First-principles data

| formula | symmetry | system | method | remark | result | expt. |
|---|---|---|---|---|---|---|
| Co3Ir | P-6m2 | - | PBE | - | formation energy from the elements 0.1 eV atom⁻¹ | - |
| GaSe | - | sheet | r2SCAN | - | VBM depth below vacuum 6.1 eV | - |
| La2PtIn5Ga5 | I-4m2 | - | PBE | - | density of states N(E) averaged over approximately E_F ± 0.4 eV 0.365 states/eV per atom | - |
| ordered Sn0.5Ge0.5O2 | I-4m2 | +2.4% strain applied along the [001] axis | PBE+D3(BJ) | - | E_strain 2.963 meV atom⁻¹; σ_uniaxial (tensile > 0) 3.045 GPa | - |
| Co7Zr4Ge6 | Im-3m | -1.6% equibiaxial strain in (001) | PBEsol | - | crystal density 8.721 g/cm³; average nearest-neighbor distance ⟨d_NN⟩ 2.461 angstrom; shortest Co–X distance (X in the first shell) 2.372 angstrom; distance from cobalt to the furthest atom in its first coordination sphere 2.517 angstrom; perpendicular strain ε_⊥ along the (001) normal 1.315 % | - |
| WMoSe4 | P-6m2 | -1.6% biaxial strain in the (0001) plane | GFN1-xTB (tight binding) | - | computed direct band gap 1.453 eV | unstrained WMoSe4 (alloy, P63/mmc): smallest direct gap 1.56 eV (optical absorption at room temperature) |
| PbLa2S4 | I-42d | -2.4% equibiaxial strain in (110) | PBE0@PBE | doubtful: the k-points may have missed a band edge, or a crossing of bands | computed energy band gap 3.7 eV | - |
| MgPb3Se4 | R-3m | - | PBE | - | V/N 28 Å^3/atom | - |
| AlGa2GdO6 | R3 | uniaxial strain ∥ [0001]: +1.5%, transverse dimensions constant | PBEsol | - | average nearest-neighbor distance ⟨d_NN⟩ 1.952 angstrom; shortest Gd–X distance (X in the first shell) 2.208 angstrom; distance from gadolinium to the furthest atom in its first coordination sphere 2.471 angstrom | - |
| Al2GaIn2Sb5 | R3m | +0.5% strain applied along the [1-100] axis | PBE | - | average transverse strain -0.138 % | - |
| W4S7Se | P3m1 | +1.6% uniaxial strain along [1-100] | PBE+D3(BJ) | - | E_strain 3.037 meV atom⁻¹; σ_uniaxial (tensile > 0) 3.587 GPa | - |
| RbPbI2Br | Pmmm | started as Pmmm | PBEsol | - | a-axis length 4.497 angstrom; b 5.788 angstrom; c-axis lattice parameter 8.291 angstrom; crystal density 4.820 g/cm³; average nearest-neighbor distance ⟨d_NN⟩ 3.264 angstrom; d_min(Pb–any atom) 2.894 angstrom | - |
| MgCuO2 | P4/mmm | - | PBEsol | - | formation energy from the elements -1.4 eV atom⁻¹ | - |
| beta-quartz germanium dioxide | - | - | LDA | - | formation energy from the elements -1.8 eV atom⁻¹ | GeO2 (quartz type, P3121): formation enthalpy -131.7 kcal/mol |
| In2O2ClBr | Pmm2 | - | PBE+D3(BJ) | - | formation energy from the elements -1.4 eV atom⁻¹ | - |
| Ba2TiPbO6 | Amm2 | - | PBEsol | - | electron effective mass 0.56 m₀ | - |
| IrLi | P-6m2 | +4.5% shear deformation between [0001] and [11-20] | LDA (VWN) | doubtful | average v_F 5.080 10⁵ m/s | - |
| ordered InSe0.5S0.5 | P-6m2 | P-6m2-type order, 0% pairs of dissimilar atoms | PET-OMat-S+D3(BJ) (machine-learned potential) | - | energy difference ΔE with respect to the P-6m2 arrangement having 33% dissimilar-atom pairs -0.388 meV atom⁻¹ | - |
| ZnCd3MgTe5 | Cm | - | r2SCAN | - | formation energy from the elements -0.7 eV atom⁻¹ | - |
| Er3Co11C4 | P6/mmm | - | PBE | - | a-axis length 4.991 angstrom; c-axis lattice parameter 9.501 angstrom | - |
| ordered Ge1.5Si1.5N4 | C2 | -1% equibiaxial strain in (010) | LDA | doubtful | hole eff. mass (directional harmonic avg.) 1.371 m₀ | - |
| CrV3O8 | Cmmm | +1.5% equibiaxial strain in (001) | PBEsol | - | a-axis length 6.465 angstrom; b 6.490 angstrom; c-axis lattice parameter 5.567 angstrom; crystal density 4.732 g/cm³; average nearest-neighbor distance ⟨d_NN⟩ 1.889 angstrom; shortest Cr–X distance (X in the first shell) 1.926 angstrom | - |
| VNbO5 | Cm | - | PBE+U | - | computed direct band gap 2.193 eV | - |
| MoGdC3 | Pmmn | - | PBE+U | - | magnetic moment per atom 0.0 μB per atom | - |